{"compound": "rock-salt SrS", "space_group": "Fm-3m", "method": "PBEsol", "mean phonon thermal conductivity κph at a temperature of 300 K [W m-1 K-1]": 12.45, "Tr(κL)/3 at 300 K with zero isotopic mass variance [W m-1 K-1]": 12.55}
{"compound": "LiBaAs (lithium barium arsenide)", "space_group": "P6̄m2", "system": "pressure: 1 GPa", "method": "PET-OMAD-S (machine-learned potential)", "mean phonon thermal conductivity κph at a temperature of 300 K [W m-1 K-1]": 3.046, "phonon thermal conductivity κph in the plane normal to c at 300 K [W m-1 K-1]": 2.966, "lattice thermal conductivity κL along c at 300 K [W m-1 K-1]": 3.206, "Tr(κL)/3 at 300 K with zero isotopic mass variance [W m-1 K-1]": 3.066}
{"compound": "half-Heusler YPtSb", "system": "pressure: 2 GPa", "method": "PET-OMAD-S (machine-learned potential)", "mean phonon thermal conductivity κph at a temperature of 300 K [W m-1 K-1]": 7.460, "Tr(κL)/3 at 300 K with zero isotopic mass variance [W m-1 K-1]": 7.494}
{"compound": "BN", "space_group": "F4̄3m", "system": "+3% (001) biaxial strain", "method": "PET-OMat-S+D3(BJ) (machine-learned potential)", "mean phonon thermal conductivity κph at a temperature of 300 K [W m-1 K-1]": 615.1, "phonon thermal conductivity κph in the plane normal to c at 300 K [W m-1 K-1]": 612.2, "lattice thermal conductivity κL along c at 300 K [W m-1 K-1]": 620.8, "Tr(κL)/3 at 300 K with zero isotopic mass variance [W m-1 K-1]": 1269, "experiment": "unstrained BN (cubic, F-43m): thermal conductivity 760 W/(m K) (300 K), thermal conductivity 6 W/(cm K) (300 K)"}
{"compound": "ordered Mg₀.₅Cd₀.₅Te", "space_group": "P4̄m2", "method": "PET-MAD-S 1.6 (machine-learned potential)", "mean phonon thermal conductivity κph at a temperature of 300 K [W m-1 K-1]": 6.230, "phonon thermal conductivity κph in the plane normal to c at 300 K [W m-1 K-1]": 6.474, "lattice thermal conductivity κL along c at 300 K [W m-1 K-1]": 5.742, "Tr(κL)/3 at 300 K with zero isotopic mass variance [W m-1 K-1]": 6.390}
{"compound": "ordered MgS₀.₅Se₀.₅", "space_group": "P3m1", "method": "PET-OMat-S (machine-learned potential)", "mean phonon thermal conductivity κph at a temperature of 300 K [W m-1 K-1]": 15.34, "phonon thermal conductivity κph in the plane normal to c at 300 K [W m-1 K-1]": 16.50, "lattice thermal conductivity κL along c at 300 K [W m-1 K-1]": 13.01, "Tr(κL)/3 at 300 K with zero isotopic mass variance [W m-1 K-1]": 16.22}
{"compound": "rock-salt CaO", "method": "PET-OMAD-S (machine-learned potential)", "mean phonon thermal conductivity κph at a temperature of 300 K [W m-1 K-1]": 19.82, "Tr(κL)/3 at 300 K with zero isotopic mass variance [W m-1 K-1]": 20.46, "experiment": "thermal conductivity 14 W/(m K) (ceramic, pore-free)"}
{"compound": "BeTe", "space_group": "F-43m", "method": "PET-OMAD-S+D3(BJ) (machine-learned potential)", "mean phonon thermal conductivity κph at a temperature of 300 K [W m-1 K-1]": 99.99, "Tr(κL)/3 at 300 K with zero isotopic mass variance [W m-1 K-1]": 180.0}
{"compound": "In2AlP3", "space_group": "I-4m2", "method": "PET-OMAD-S (machine-learned potential)", "mean phonon thermal conductivity κph at a temperature of 300 K [W m-1 K-1]": 29.21, "phonon thermal conductivity κph in the plane normal to c at 300 K [W m-1 K-1]": 32.45, "Tr(κL)/3 at 300 K with zero isotopic mass variance [W m-1 K-1]": 29.29}
{"compound": "cubic VFeSb", "method": "PET-OMat-S (machine-learned potential)", "mean phonon thermal conductivity κph at a temperature of 300 K [W m-1 K-1]": 19.18, "Tr(κL)/3 at 300 K with zero isotopic mass variance [W m-1 K-1]": 19.32, "experiment": "thermal conductivity 13 W/(m K) (half-Heusler, 298 K)"}
{"compound": "rock-salt BaS", "space_group": "Fm-3m", "system": "at 1.5 GPa", "method": "PET-OMAD-S (machine-learned potential)", "mean phonon thermal conductivity κph at a temperature of 300 K [W m-1 K-1]": 6.559, "Tr(κL)/3 at 300 K with zero isotopic mass variance [W m-1 K-1]": 6.594}
{"compound": "cubic InP", "space_group": "F4̄3m", "system": "under uniaxial strain of -1.5% in the [001] direction", "method": "PET-OMat-S (machine-learned potential)", "mean phonon thermal conductivity κph at a temperature of 300 K [W m-1 K-1]": 66.54, "phonon thermal conductivity κph in the plane normal to c at 300 K [W m-1 K-1]": 66.06, "lattice thermal conductivity κL along c at 300 K [W m-1 K-1]": 67.50, "Tr(κL)/3 at 300 K with zero isotopic mass variance [W m-1 K-1]": 67.13, "experiment": "unstrained InP (F-43m): thermal conductivity 67 W/(m K) (298 K), thermal conductivity 68 W/(m K) (300 K, handbook value)"}
{"compound": "InGa₂N₃ (indium gallium nitride)", "space_group": "P3m1", "method": "PET-OMat-S (machine-learned potential)", "mean phonon thermal conductivity κph at a temperature of 300 K [W m-1 K-1]": 67.06, "phonon thermal conductivity κph in the plane normal to c at 300 K [W m-1 K-1]": 74.10, "lattice thermal conductivity κL along c at 300 K [W m-1 K-1]": 52.97, "Tr(κL)/3 at 300 K with zero isotopic mass variance [W m-1 K-1]": 73.51}
{"compound": "InBN2", "space_group": "P-4m2", "system": "-3% biaxial strain in the (001) plane", "method": "PET-OMat-S (machine-learned potential)", "remark": "doubtful", "mean phonon thermal conductivity κph at a temperature of 300 K [W m-1 K-1]": 46.30, "phonon thermal conductivity κph in the plane normal to c at 300 K [W m-1 K-1]": 52.18, "lattice thermal conductivity κL along c at 300 K [W m-1 K-1]": 34.53, "Tr(κL)/3 at 300 K with zero isotopic mass variance [W m-1 K-1]": 46.79}
{"compound": "C", "space_group": "Fd-3m", "system": "-1.6% biaxial strain in the (001) plane", "method": "PET-OMat-S (machine-learned potential)", "mean phonon thermal conductivity κph at a temperature of 300 K [W m-1 K-1]": 2531, "phonon thermal conductivity κph in the plane normal to c at 300 K [W m-1 K-1]": 2525, "lattice thermal conductivity κL along c at 300 K [W m-1 K-1]": 2544, "Tr(κL)/3 at 300 K with zero isotopic mass variance [W m-1 K-1]": 3548, "experiment": "unstrained C (Fd-3m): thermal conductivity 2200 W/(m K) (300 K); unstrained C (diamond, Fd-3m): thermal conductivity 2000 W/(m K) (type I)"}
{"compound": "ordered In₀.₅Al₀.₅N", "space_group": "R3̄m", "method": "PET-OMAD-S (machine-learned potential)", "mean phonon thermal conductivity κph at a temperature of 300 K [W m-1 K-1]": 10.93, "phonon thermal conductivity κph in the plane normal to c at 300 K [W m-1 K-1]": 10.90, "lattice thermal conductivity κL along c at 300 K [W m-1 K-1]": 10.98, "Tr(κL)/3 at 300 K with zero isotopic mass variance [W m-1 K-1]": 10.94}
{"compound": "delafossite AgInO₂", "system": "+1.2% (0001) biaxial strain", "method": "PET-MAD-S 1.6 (machine-learned potential)", "mean phonon thermal conductivity κph at a temperature of 300 K [W m-1 K-1]": 13.28, "phonon thermal conductivity κph in the plane normal to c at 300 K [W m-1 K-1]": 12.16, "lattice thermal conductivity κL along c at 300 K [W m-1 K-1]": 15.53, "Tr(κL)/3 at 300 K with zero isotopic mass variance [W m-1 K-1]": 13.33}
{"compound": "2H-Si", "system": "pressure: 2 GPa", "method": "PBEsol", "remark": "doubtful", "mean phonon thermal conductivity κph at a temperature of 300 K [W m-1 K-1]": 94.40, "phonon thermal conductivity κph in the plane normal to c at 300 K [W m-1 K-1]": 100.2, "lattice thermal conductivity κL along c at 300 K [W m-1 K-1]": 82.71, "Tr(κL)/3 at 300 K with zero isotopic mass variance [W m-1 K-1]": 99.17, "experiment": "Si (Fd-3m) at ambient pressure: thermal conductivity 150 W/(m K) (bulk); Si (diamond, Fd-3m) at ambient pressure: thermal conductivity 1.57 W/(cm K), thermal conductivity 148 W/(m K)"}
{"compound": "GaAlN2", "space_group": "R3m", "system": "at 1.5 GPa", "method": "PET-MAD-S 1.6 (machine-learned potential)", "mean phonon thermal conductivity κph at a temperature of 300 K [W m-1 K-1]": 157.9, "phonon thermal conductivity κph in the plane normal to c at 300 K [W m-1 K-1]": 175.1, "lattice thermal conductivity κL along c at 300 K [W m-1 K-1]": 123.6, "Tr(κL)/3 at 300 K with zero isotopic mass variance [W m-1 K-1]": 171.8}
{"compound": "ordered Ga₀.₅In₀.₅N", "space_group": "P3m1", "method": "PET-MAD-S 1.6 (machine-learned potential)", "mean phonon thermal conductivity κph at a temperature of 300 K [W m-1 K-1]": 80.09, "phonon thermal conductivity κph in the plane normal to c at 300 K [W m-1 K-1]": 84.93, "lattice thermal conductivity κL along c at 300 K [W m-1 K-1]": 70.42, "Tr(κL)/3 at 300 K with zero isotopic mass variance [W m-1 K-1]": 83.43}
{"compound": "rock-salt CaTe", "space_group": "Fm-3m", "system": "at 4 GPa", "method": "PBEsol", "mean phonon thermal conductivity κph at a temperature of 300 K [W m-1 K-1]": 22.92, "Tr(κL)/3 at 300 K with zero isotopic mass variance [W m-1 K-1]": 24.96}
{"compound": "stishovite (SiO₂)", "space_group": "P4₂/mnm", "method": "PET-MAD-S 1.6 (machine-learned potential)", "mean phonon thermal conductivity κph at a temperature of 300 K [W m-1 K-1]": 74.08, "phonon thermal conductivity κph in the plane normal to c at 300 K [W m-1 K-1]": 58.72, "lattice thermal conductivity κL along c at 300 K [W m-1 K-1]": 104.8, "Tr(κL)/3 at 300 K with zero isotopic mass variance [W m-1 K-1]": 75.59, "experiment": "thermal conductivity 80 W/(m K) (single crystal, 295 K, time-domain thermoreflectance)"}
{"compound": "zinc-blende AlP", "method": "PET-OMat-S+D3(BJ) (machine-learned potential)", "mean phonon thermal conductivity κph at a temperature of 300 K [W m-1 K-1]": 95.70, "Tr(κL)/3 at 300 K with zero isotopic mass variance [W m-1 K-1]": 95.70, "experiment": "thermal conductivity 90 W/(m K) (zincblende, 298 K)"}
{"compound": "c-BP", "system": "under uniaxial strain of -0.5% in the [111] direction", "method": "PET-OMAD-S (machine-learned potential)", "mean phonon thermal conductivity κph at a temperature of 300 K [W m-1 K-1]": 460.7, "phonon thermal conductivity κph in the plane normal to c at 300 K [W m-1 K-1]": 455.8, "lattice thermal conductivity κL along c at 300 K [W m-1 K-1]": 470.4, "Tr(κL)/3 at 300 K with zero isotopic mass variance [W m-1 K-1]": 511.3, "experiment": "unstrained BP (F-43m): thermal conductivity 540 W/(m K); unstrained BP (zincblende, F-43m): thermal conductivity 4.6 W/(cm K)"}
{"compound": "KYO₂ (potassium yttrium oxide)", "space_group": "R3̄m", "method": "PET-OMat-S (machine-learned potential)", "mean phonon thermal conductivity κph at a temperature of 300 K [W m-1 K-1]": 7.207, "phonon thermal conductivity κph in the plane normal to c at 300 K [W m-1 K-1]": 8.979, "lattice thermal conductivity κL along c at 300 K [W m-1 K-1]": 3.665, "Tr(κL)/3 at 300 K with zero isotopic mass variance [W m-1 K-1]": 7.254}
{"compound": "AlGa3P4", "space_group": "P-43m", "method": "PBEsol", "mean phonon thermal conductivity κph at a temperature of 300 K [W m-1 K-1]": 54.91, "Tr(κL)/3 at 300 K with zero isotopic mass variance [W m-1 K-1]": 56.94}
{"compound": "wurtzite AlN", "space_group": "P6₃mc", "method": "PET-MAD-S 1.6+D3(BJ) (machine-learned potential)", "mean phonon thermal conductivity κph at a temperature of 300 K [W m-1 K-1]": 281.3, "phonon thermal conductivity κph in the plane normal to c at 300 K [W m-1 K-1]": 283.9, "lattice thermal conductivity κL along c at 300 K [W m-1 K-1]": 275.9, "Tr(κL)/3 at 300 K with zero isotopic mass variance [W m-1 K-1]": 281.6, "experiment": "thermal conductivity 180 W/(m K) (ceramic, sintered), thermal conductivity 2.85 W/(cm K) (wurtzite, 300 K, highest measured value), thermal conductivity 170 W/(m K) (packaging ceramic)"}
{"compound": "half-Heusler LiZnP", "system": "pressure: 12 GPa", "method": "PET-OMat-S (machine-learned potential)", "mean phonon thermal conductivity κph at a temperature of 300 K [W m-1 K-1]": 28.54, "Tr(κL)/3 at 300 K with zero isotopic mass variance [W m-1 K-1]": 30.17}
{"compound": "6H-SiC", "space_group": "P63mc", "method": "PET-OMat-S (machine-learned potential)", "mean phonon thermal conductivity κph at a temperature of 300 K [W m-1 K-1]": 321.9, "phonon thermal conductivity κph in the plane normal to c at 300 K [W m-1 K-1]": 356.8, "lattice thermal conductivity κL along c at 300 K [W m-1 K-1]": 252.2, "Tr(κL)/3 at 300 K with zero isotopic mass variance [W m-1 K-1]": 361.7, "experiment": "thermal conductivity 5 W/(cm K) (6H), thermal conductivity 4.9 W/(cm K) (6H, in the basal plane, 298 K), thermal conductivity 273 W/(m K) (6H, single crystal, along c, 300 K, semi-insulating)"}
{"compound": "CaMg₂As₂ (calcium magnesium arsenide)", "space_group": "P3̄m1", "method": "PET-OMat-S+D3(BJ) (machine-learned potential)", "mean phonon thermal conductivity κph at a temperature of 300 K [W m-1 K-1]": 6.873, "phonon thermal conductivity κph in the plane normal to c at 300 K [W m-1 K-1]": 7.101, "lattice thermal conductivity κL along c at 300 K [W m-1 K-1]": 6.416, "Tr(κL)/3 at 300 K with zero isotopic mass variance [W m-1 K-1]": 6.953}
{"compound": "SrZn₂P₂ (strontium zinc phosphide)", "space_group": "P3̄m1", "method": "PET-OMAD-S (machine-learned potential)", "mean phonon thermal conductivity κph at a temperature of 300 K [W m-1 K-1]": 8.015, "phonon thermal conductivity κph in the plane normal to c at 300 K [W m-1 K-1]": 8.927, "lattice thermal conductivity κL along c at 300 K [W m-1 K-1]": 6.192, "Tr(κL)/3 at 300 K with zero isotopic mass variance [W m-1 K-1]": 8.431}
{"compound": "Ga₂AlPAs₂", "space_group": "I4̄m2", "method": "PET-OMat-S (machine-learned potential)", "remark": "doubtful", "mean phonon thermal conductivity κph at a temperature of 300 K [W m-1 K-1]": 33.68, "phonon thermal conductivity κph in the plane normal to c at 300 K [W m-1 K-1]": 37.94, "Tr(κL)/3 at 300 K with zero isotopic mass variance [W m-1 K-1]": 34.36}